First-principles data

| Formula | Symmetry | Theory | Result | experimental value |
|---|---|---|---|---|
| RbLa2H2S2 | P-3m1 | DFT (r2SCAN) | calculated band-gap energy 0.00 eV | - |
| LaZn2 | Imma | DFT (r2SCAN) | average volume per atom 22.0 Å³ per atom | volume = 23.00 Å³/atom (diffraction) |
| Pd6B | C2/c | DFT (r2SCAN) | average volume per atom 14.0 Å³ per atom | - |
| silicon (111) surface at +0.5% applied strain with CH3 grafted on two-thirds of the sites and SiH3 on the rest | - | DFT (PBEsol) | E_grafting 0.256 eV per site | - |